Calculated properties

formula; symmetry; system; expt.; functional; remark; result
ordered In₀.₇₅Ga₀.₂₅P; R3m; [0001] axis strained uniaxially by +1.5%; -; DFT-PBEsol; -; conduction-band effective mass 0.05 m_e
Mn6InGaN2; P4/mmm; -1.5% biaxial strain in the (001) plane; -; DFT-PBEsol; -; magnetic moment per atom 0.72 μ_B/atom
K2MnCoF6; P4/mmm; +2.4% uniaxial strain along [100], other dimensions held; -; DFT (LDA); not the ground state; magnetic moment per atom 0.77 μ_B/atom
ordered Sn₀.₂₅Ge₀.₇₅; P3m1; (112̄0) plane strained biaxially by +1%; -; SevenNet-l3i5 (machine-learned potential); -; "strain energy E_s 1.342 meV per atom; ⟨σ_∥⟩ (tension positive) 0.800 GPa"
BN (boron nitride); -; two-dimensional crystal, ε_biax = +3% in plane; -; DFT-PBE; -; theoretical electronic band gap 4.44 eV
berlinite aluminium orthophosphate; -; -; volume = 12.89 Å³/atom (diffraction); DFT-PBE; -; V/N 13.8 Å3/atom
ordered Sn₀.₂₅Ge₀.₁₂₅Si₀.₆₂₅; Cm; -; -; DFT-PBEsol; -; "a-axis length 8.069 angstrom; lattice parameter b 8.127 angstrom; c lattice constant 5.736 angstrom; crystal density 3.977 g/cm^3; mean nearest-neighbour (NN) spacing 2.440 angstrom; cell angle beta (conventional cell) 90.23 °"
Ag₂BrF; Amm2; -; -; DFT-PBEsol; doubtful; c lattice constant 11.45 angstrom
Ge₂LaSbTe₅; P3m1; -; -; rev-vdW-DF2; -; V/N 31.5 Å3/atom
diamond (carbon); -; -; smallest direct gap = 7.3 eV (diamond, Γ25'v to Γ15c); RPBE; -; theoretical E_g (direct) 5.604 eV
F₂HfMoN₂; P4̄m2; fixed HfZrN₂F₂ cell; -; DFT-PBEsol; -; "mean nearest-neighbour (NN) spacing 2.171 angstrom; avg. NN distance at the Mo site (8 neighbors) 2.216 angstrom"
wurtzite aluminium arsenide; -; fixed GaAs cell; unstrained AlAs (F-43m): band gap = 2.15 eV (300 K); GLLB-SC; -; theoretical electronic band gap 2.94 eV